First-principles data

In experiments on K2SO4 (Pnma), the shear modulus is 17.4 GPa, the Young's modulus is 44.1 GPa and the Poisson's ratio is 0.27. Calculations on beta-potassium sulphate with B3LYP yield an isotropic shear modulus of 12.4 GPa, an E (polycrystalline average) of 32.2 GPa, an aggregate Poisson's ratio of 0.298, a C11 of 48.4 GPa, a C12 of 15.7 GPa and a C13 of 15.4 GPa.
Calculations on tetragonal bismuth oxide iodide with LAK (remark: without LO-TO splitting) yield a highest phonon wavenumber at q = 0 (without LO–TO splitting) of 435 cm⁻¹.
With PBE0, we obtain for KInTe₂O₆ (space group Pnma, no. 62) a calculated band gap of 5.01 eV.
Experimentally, BaZrO3 (Pm-3m) has a shear modulus of 103 GPa, a Young's modulus of 240.5 GPa (polycrystal, 96% dense, 298 K) and a Poisson's ratio of 0.31. Calculations on cubic BaZrO3 (space group Pm-3m) with DFT-r2SCAN yield an isotropic shear modulus of 101 GPa, an E (polycrystalline average) of 250 GPa, an aggregate Poisson's ratio of 0.245, a C11 of 319 GPa, a C12 of 85.6 GPa and a C13 of 85.6 GPa.